Q: What does DFT-r2SCAN give for MoNAs (#12) (remark: without LO-TO splitting)?
A: The top zone-centre optical mode is 559 cm⁻¹.

Experiment gives unstrained SiC (3-layer polytype, F-43m) a highest zone-centre phonon of 795 cm⁻¹ (Raman).
Task: estimate the MACE-MPA-0 (machine-learned potential) result for 27R-SiC (-1.5% uniaxial strain along [1-100]) (remark: without LO-TO splitting).
Answer: top zone-centre optical mode 875 cm⁻¹

Q: What does MACE-MPA-0 (machine-learned potential) give for Pt2Mo-type VNi2 (-1.6% biaxial strain in the (010) plane) (remark: without LO-TO splitting)?
A: The top zone-centre optical mode is 255 cm⁻¹.

Q: What does DFT-HSE06 give for ZnCrF6 (R-3) (+2.4% uniaxial strain along [0001]) (remark: without LO-TO splitting)?
A: The top zone-centre optical mode is 664 cm⁻¹.

Q: What does DFT-PBEsol give for CuPbAsO4 (#2) (remark: without LO-TO splitting)?
A: The top zone-centre optical mode is 788 cm⁻¹.

Task: estimate the DFT-r2SCAN result for CsK2InCl4 (#10) (on the lattice of RbK2InCl4) (remark: without LO-TO splitting).
Answer: top zone-centre optical mode 172 cm⁻¹

Q: What does DFT-HSE06 give for SrPbMgO2ICl (#8) (on the lattice of SrPbCdO2ICl) (remark: without LO-TO splitting)?
A: The top zone-centre optical mode is 562 cm⁻¹.

Task: estimate the DFT-PBEsol result for Ba2AuCu (Fm-3m) (remark: without LO-TO splitting).
Answer: top zone-centre optical mode 90 cm⁻¹

Q: What does DFT-PBEsol give for Sn2Ge3S2Te3 (#8) (-0.5% uniaxial strain along [100]) (remark: without LO-TO splitting)?
A: The top zone-centre optical mode is 231 cm⁻¹.

Task: estimate the rVV10 result for LiMnCl6 (#12) (on the lattice of LiTcCl6) (remark: without LO-TO splitting).
Answer: top zone-centre optical mode 342 cm⁻¹

Task: estimate the DFT-HSE06 result for Rb2BaPtO4 (#119) (remark: without LO-TO splitting).
Answer: top zone-centre optical mode 732 cm⁻¹

Q: What does r2SCAN+D3(BJ) give for Ta3S2 (#139) (remark: without LO-TO splitting)?
A: The top zone-centre optical mode is 317 cm⁻¹.

Q: What does r2SCAN+D3(BJ) give for Hf2SnSSe5 (#156) (+2.4% uniaxial strain along [11-20]) (remark: without LO-TO splitting)?
A: The top zone-centre optical mode is 295 cm⁻¹.

Task: estimate the DFT (LDA) result for B2CSe (I-42d) (remark: without LO-TO splitting).
Answer: top zone-centre optical mode 996 cm⁻¹

Experimentally, ZrO2 (P42/nmc) has a highest zone-centre phonon of 648 cm⁻¹ (tetragonal, powder, Raman spectroscopy).
Q: What does DFT-PBEsol give for ZrO2 (P42/nmc) (remark: without LO-TO splitting)?
A: The top zone-centre optical mode is 640 cm⁻¹.

Q: What does r2SCAN+D4 give for Cs2AgAs (#63) (+4.5% biaxial strain in the (001) plane, other dimensions held) (remark: without LO-TO splitting)?
A: The top zone-centre optical mode is 203 cm⁻¹.

Task: estimate the DFT-HSE06 result for BaMnPF (P4/nmm) (remark: without LO-TO splitting).
Answer: top zone-centre optical mode 309 cm⁻¹

Q: What does DFT (LDA) give for Cd2Al2S2Se3 (#164) (remark: without LO-TO splitting)?
A: The top zone-centre optical mode is 558 cm⁻¹.

Q: What does PET-OMat-S (machine-learned potential) give for ZnNi2AuN (#123) (on the lattice of MgNi2AuN) (remark: without LO-TO splitting)?
A: The top zone-centre optical mode is 511 cm⁻¹.

Q: What does DFT-r2SCAN give for Cd2HgZnSe4 (#8) (+1.6% biaxial strain in the (001) plane) (remark: without LO-TO splitting)?
A: The top zone-centre optical mode is 199 cm⁻¹.

Q: What does DFT-PBEsol give for B19 TiPt (Pmma) (+2% biaxial strain in the (001) plane) (remark: without LO-TO splitting)?
A: The top zone-centre optical mode is 237 cm⁻¹.

Q: What does MACE-MPA-0 (machine-learned potential) give for TiFeCoSi (F-43m) (+1.5% biaxial strain in the (001) plane) (remark: without LO-TO splitting)?
A: The top zone-centre optical mode is 349 cm⁻¹.

Q: What does DFT-r2SCAN give for LuAlSi2O7 (#5) (remark: without LO-TO splitting)?
A: The top zone-centre optical mode is 1023 cm⁻¹.

Task: estimate the PET-OMAD-S (machine-learned potential) result for ordered PdS0.5Se0.5 (#115) (remark: without LO-TO splitting).
Answer: top zone-centre optical mode 387 cm⁻¹